First-principles data

crystal & symmetry & system & functional & atomic volume [Å^3/atom] & measured \\
\hline
L10 FeNi & P4/mmm & started as P4/mmm & EAM (force field) & 11.3 & volume = 11.49 Å³/atom (diffraction) \\
ReW$_{3}$ & Immm & +1.6% uniaxial strain along [010] & PET-OMat-S (machine-learned potential) & 16.0 & - \\
VTiC$_{2}$ & R$\bar{3}$m & -1% biaxial strain in the (11-20) plane & PBE & 9.4 & - \\
Cs2Te & P63/mmc & - & PBEsol & 46.0 & - \\
silicon(IV) oxide & Ima2 & +2% uniaxial strain along [100] & non-SCC DFTB (tight binding) & 16.7 & unstrained SiO2 (P3221): volume = 12.57 Å³/atom (diffraction) \\
Ge3C & P-4m2 & - & PBEsol & 16.8 & - \\
GeSi4 & R3m & -2.25% uniaxial strain along [11-20] & CHGNet 0.3.0 (machine-learned potential) & 20.9 & - \\
TiSnPb$_{2}$O$_{6}$ & P4mm & at 12 GPa & LDA & 12.0 & - \\
KC & Immm & - & PET-OMAD-S (machine-learned potential) & 25.5 & KC (C2/m): volume = 32.07 Å³/atom (diffraction) \\
HgZn7SeTe7 & Pm & - & PET-OMat-S (machine-learned potential) & 29.7 & - \\
Hf2CH & R-3m & - & PBEsol & 12.0 & - \\
NiCoFe$_{2}$ & P4/mmm & -1% biaxial strain in the (001) plane & EAM (force field) & 11.4 & - \\